First-principles data

Calculations on BaS3Sr2 (No. 71) with HSE yield a theoretical band gap of 2.67 eV.

With WC, we obtain for NbZr3 (Pmm2) a theoretical band gap of 0.00 eV.

With LDA, we obtain for CdI2-type hafnium(IV) sulfide (+1% uniaxial strain along [1-100]) a theoretical band gap of 0.58 eV. As measured, unstrained HfS2 (1T octahedral layered, P-3m1) has a band gap of 1.96 eV.

Calculations on C3O8Si (No. 5) with GGA-PBEsol yield a theoretical band gap of 6.90 eV.

Calculations on As2Ga3Hg3SbTe3 (No. 8) with optB88-vdW yield a theoretical band gap of 0.00 eV.

With HSE, we obtain for Ga2Al3As5 (Imm2) a theoretical band gap of 2.08 eV.

Calculations on Mg2Zn2S3Te (Amm2) with HSE yield a theoretical band gap of 2.00 eV.

Calculations on Al6Ba2BiSb (No. 38) with HISS yield a theoretical band gap of 0.00 eV.

Calculations on Bi3Ga4InP2 (No. 160) with GGA-PBEsol yield a theoretical band gap of 0.00 eV.

Calculations on FeLiO6Sn2 (No. 146) with HSE (remark: not the ground state) yield a theoretical band gap of 3.68 eV.

With AM05, we obtain for carborundum (No. 156) (-3% uniaxial strain along [11-20]) a theoretical band gap of 1.29 eV. In experiments on unstrained SiC (hexagonal, P63mc), the band gap is 3.26 eV.

Calculations on KSScSe (No. 156) with HSE yield a theoretical band gap of 2.80 eV.

With HSE, we obtain for Hf2CrN3 (Immm) (+1.5% biaxial strain in the (001) plane, other dimensions held) a theoretical band gap of 0.00 eV.

Calculations on Al2N4SnZn (No. 82) (on the lattice of ZnGa2SnN4) with HSE yield a theoretical band gap of 2.76 eV.

With TASK, we obtain for Ba2O6SSr (No. 225) (at 4.5 GPa) a theoretical band gap of 5.42 eV.

Calculations on CsF4KRb2 (No. 44) (on the lattice of CsRb2AgF4) with r2SCAN+D3(BJ) yield a theoretical band gap of 5.67 eV.

Calculations on Ga3InSeTe3 (No. 156) (-1.5% biaxial strain in the (0001) plane) with DSH yield a theoretical band gap of 1.51 eV.

With HSE, we obtain for Au4CsI2Rb5 (No. 5) a theoretical band gap of 3.26 eV.

With rVV10, we obtain for Mo2SSe3 (C2/m) a theoretical band gap of 0.73 eV.

With LDA, we obtain for F6O2Rh (No. 2) (at 2 GPa) a theoretical band gap of 0.00 eV.

With HSE, we obtain for niobium(II) oxide (No. 221) (at 7.5 GPa) a theoretical band gap of 0.00 eV. Measurements on NbO (NaCl type, Pm-3m) at ambient pressure find a band gap of 0 eV (a metal, no gap).

Calculations on GaLa2Si3 (No. 25) with HISS+SOC yield a theoretical band gap of 0.00 eV.

With HSE, we obtain for Au3InSb2 (I4/mmm) (+3.6% shear strain between [100] and [001]) a theoretical band gap of 0.00 eV.

With r²SCAN, we obtain for CdHg2Zn2S5 (R3m) (on the lattice of MgHg2Zn2S5) a theoretical band gap of 0.94 eV.

With HISS+SOC, we obtain for Ba3OSi (No. 74) a theoretical band gap of 0.41 eV. In the lab, Ba3OSi (orthorhombic inverse perovskite, Pnma) shows a band gap of 0.62 eV (ceramic, 300 K, diffuse reflectance).

Calculations on monochlorogermane (No. 36) with HISS yield a theoretical band gap of 6.78 eV.

With HLE16, we obtain for CuLuO2 (No. 194) (on the lattice of YCuO2) a theoretical band gap of 3.37 eV.

Calculations on H2HfSe (No. 31) (-2% uniaxial strain along [100]) with LDA (remark: doubtful: the gap is so narrow that the bands may be crossed or inverted) yield a theoretical band gap of 0.10 eV.

Calculations on BaAu2Si2 (Fmmm) with HSE yield a theoretical band gap of 0.00 eV.

Calculations on strontium diiodide (No. 166) with DSH yield a theoretical band gap of 5.80 eV.

Calculations on LiCu3 (Pmm2) (on the lattice of PdCu3) with HSE yield a theoretical band gap of 0.00 eV.

Calculations on GaSiIO6 (P312) with GW (G₀W₀@r2SCAN) yield a theoretical band gap of 2.59 eV.